graphite (C) (P6_3/mmc, no. 194) was studied in rVV10 (remark: without LO-TO splitting), where its highest optical phonon frequency at Γ equals 1567 cm⁻¹. As measured, C (P63/mmc) has a highest zone-centre phonon of 1588 cm⁻¹ (hexagonal graphite, infrared spectroscopy).
Ti4GeC2Sb (P-6m2) was studied in DFT (PBEsol) (remark: without LO-TO splitting), where its highest optical phonon frequency at Γ equals 626 cm⁻¹.
Within DFT (r2SCAN), cubic HfPtSi (F-43m, no. 216) (10 GPa) (remark: without LO-TO splitting) is found to have a highest optical phonon frequency at Γ of 289 cm⁻¹.
Within DFT (PBEsol), orthorhombic ordered K0.5Na0.5AuS (Amm2, no. 38) (remark: without LO-TO splitting) is found to have a highest optical phonon frequency at Γ of 333 cm⁻¹.
Within PET-OMat-S (machine-learned potential), ThTlInF6 (P-6) (remark: without LO-TO splitting) is found to have a highest optical phonon frequency at Γ of 425 cm⁻¹.
rhombohedral Al2CaP2 (R-3m, no. 166) was studied in DFT (PBEsol) (remark: without LO-TO splitting), where its highest optical phonon frequency at Γ equals 439 cm⁻¹.
Within DFT (r2SCAN), monoclinic ordered Zn0.5Cd0.5SnPAs (C2, no. 5) (+3% [001] uniaxial strain) (remark: without LO-TO splitting) is found to have a highest optical phonon frequency at Γ of 324 cm⁻¹.
Within DFT (PBEsol), β-HgS (F-43m) (+3% biaxial strain in the (001) plane, other dimensions held) (remark: without LO-TO splitting) is found to have a highest optical phonon frequency at Γ of 147 cm⁻¹. Measurements on HgS (F-43m) find a highest zone-centre phonon of 177 cm⁻¹ (film, optical spectra).
Within SevenNet-0 (machine-learned potential), trigonal C5Nb2Si2Zr (P3m1, no. 156) (remark: without LO-TO splitting) is found to have a highest optical phonon frequency at Γ of 798 cm⁻¹.
tetragonal ordered GaP0.4As0.6 (I-4m2, no. 119) was studied in DFT (r2SCAN) (remark: without LO-TO splitting), where its highest optical phonon frequency at Γ equals 365 cm⁻¹.
tetragonal CFeY2Zn (P4/mmm, no. 123) (+3.6% strain along the [110] axis, no transverse cell relaxation) was studied in hybrid DFT (HSE06) (remark: without LO-TO splitting), where its highest optical phonon frequency at Γ equals 675 cm⁻¹.
orthorhombic MgO3V (Cmcm, no. 63) was studied in PET-OMat-S+D3(BJ) (machine-learned potential) (remark: without LO-TO splitting), where its highest optical phonon frequency at Γ equals 966 cm⁻¹.